Computed values

According to r2SCAN, ZnCd4Te5 [Imm2] (-3% biaxial strain in (001), no Poisson relaxation) has a ⟨dNN⟩ of 2.710 Å, a shortest center-to-vertex distance in the Te coordination polyhedron of 2.603 Å and a longest Te–neighbour distance in the first coordination sphere of 2.789 Å. At the HSE06+D3(BJ) level, a free-standing 2D crystal of BiSbN2F2 shows a calculated Eg (direct) of 3.065 eV. At the PBEsol level, CdMg3O4 [Cm] (at a pressure of 6 GPa) shows a length of lattice vector a of 10.58 Å, a b-axis lattice constant of 3.518 Å, a c-axis lattice parameter of 10.63 Å, a theoretical density of 4.415 g cm⁻³, a ⟨dNN⟩ of 2.027 Å and a shortest center-to-vertex distance in the Cd coordination polyhedron of 2.116 Å. According to PBEsol, rutile SnO2 [P42/mnm] (+2.4% biaxial strain in the (001) plane) has a wavenumber of the lowest-lying optical phonon at the Brillouin zone centre (negative if imaginary) of 123.3 cm-1. Experimentally, In0.5Al0.5P (zincblende random alloy, F-43m) has a smallest direct gap of 2.6 eV (film, low-temperature optical absorption). At the GW (G0W0@PBE) level, AlInP2 [P-4m2] (under uniaxial strain of -1% in the [001] direction) shows a calculated VBM–CBM gap of 2.29 eV. When ZrSiO4 (I41/amd) is measured, the volume is 10.94 Å³/atom (diffraction). According to MACE-MPA-0 (machine-learned potential), zirconium orthosilicate [P2] has a volume of 19.4 Å^3/atom. According to PET-OMat-S (machine-learned potential), nickel germanide [P63/mmc] has a ΔE relative to Pnma of 22.96 meV/atom. According to optB88-vdW, ScTaO4 [P21/c] (-3.6% biaxial strain in the (001) plane) (remark: doubtful) has an electron band mass of 1.73 m0.